Calculated properties

the study of doping limits (r²SCAN+rVV10, against HSE06's band edges) predicts that Bi2Sb2Te3Se3 [R3m] has a n-type doping limit below the conduction-band bottom of -0.04 eV.

r²SCAN predicts that orthorhombic RuHfSi [#46] has a net moment of 0.00 μB per atom.

r²SCAN predicts that rhombohedral Fe4CoZnO8 [#160] (remark: the magnetic order is undecided) has a net moment of 0.93 μB per atom. Experimentally, Co0.5Zn0.5Fe2O4 (alloy, Fd-3m) has a saturation moment per atom of 0.8286 μB (nanostructure, 4 K, VSM to 10 T).

G0W0 from r²SCAN predicts that tetragonal GaZn2AgS4 [#121] (start: r²SCAN, carriers: electrons) has an electron mass by G0W0, in the lightest direction of 0.19 mₑ, an electron mass by G0W0, in the heaviest direction of 0.19 mₑ, a density-of-states mass of the electrons by G0W0 of 0.19 mₑ, an assured density-of-states mass of the electrons by G0W0 of 0.19 mₑ, a complexity factor of the electrons by G0W0 of 1 and an assured complexity factor of the electrons by G0W0 of 1.

r²SCANh predicts that orthorhombic V3ZnO7 [#62] has a volume of 12.1 Å³ per atom.

r²SCAN predicts that hexagonal SnRuSc [#189] has a volume of 18.6 Å³ per atom.

r²SCAN+D4 gives trigonal GaBi7Ge8Te20 [#156] a volume of 31.4 Å³ per atom.

a calculation of effective masses (r²SCAN on HSE06's structure, without spin-orbit coupling) predicts that tetragonal Ag2SiP2 [#122] has a mean hole mass of 0.28 mₑ, a hole mass in the lightest direction of 0.18 mₑ, a hole mass in the heaviest direction of 0.40 mₑ, a density-of-states mass of the holes of 0.29 mₑ, a holes' distance to the next band at their edge of 0.92 eV and a holes' least distance to the next band, among the states near their edge of 0.85 eV.

r²SCAN gives orthorhombic PdFe4 (115) [#69] a surface energy of 2.01 J/m².

r²SCAN predicts that monoclinic IrCu2O5 (20-1) [#15] has a surface energy of 0.93 J/m².

r²SCAN predicts that tetragonal SnBa2O4 [#123] has a shear modulus of 63 GPa and a Young's modulus of 159 GPa.

GGA-PBEsol gives tetragonal Ta3B2 (310) [#127] a surface energy of 3.81 J/m².

r²SCAN predicts that MnIr3 [I4/mmm] has a net moment of 0.00 μB per atom.

r²SCAN gives tetragonal Ba3Tl2O6 [#139] a shear modulus of 28 GPa and a Young's modulus of 75 GPa.

r²SCAN predicts that monoclinic InMgCuTe3 [#8] has a density of 5.14 g/cm³, an energy above competing phases of 25 meV/atom and a cohesive energy of 3.04 eV/atom.

r²SCAN+U+rVV10 predicts that triclinic Sn5Ti5O14 (110) [#1] has a surface energy of 0.47 J/m².